First-principles data

scheelite-type BaMoO$_{4}$
functional: DD-RSH-CAM
computed lowest direct bandgap: 7.428 eV
experiment: band gap 4.43 eV (Urbach fit of absorption edge)